DFT results

Ga₂Ti [No. 141] by DFT (r2SCAN) => magnetic moment per atom 0.00 μ_B/atom
NbSeBr [No. 160] by r2SCAN+rVV10 => ΔE_f -1.09 eV atom⁻¹
Y₂SrTe₄ [No. 10] by DFT (r2SCAN) => r2SCAN high-frequency relative permittivity 6.78
CrTlS₂ [No. 166] by r2SCANh => V/N 20.8 Å³ per atom [experimental value: CrTlS2 (R3m): volume 19.80 Å³/atom (diffraction)]
RbAu4Te2 [P-3m1] by r2SCAN+rVV10 => V/N 28.3 Å³ per atom
Zr₃YN₄ [No. 123] by DFT (r2SCAN) => K_0 235 GPa
dititanium trisulfide (Ti₂S₃) [No. 148] by DFT (r2SCAN) => V/N 17.7 Å³ per atom
In₄Rb₅I₉ [No. 75] by DFT (r2SCAN) => V/N 53.7 Å³ per atom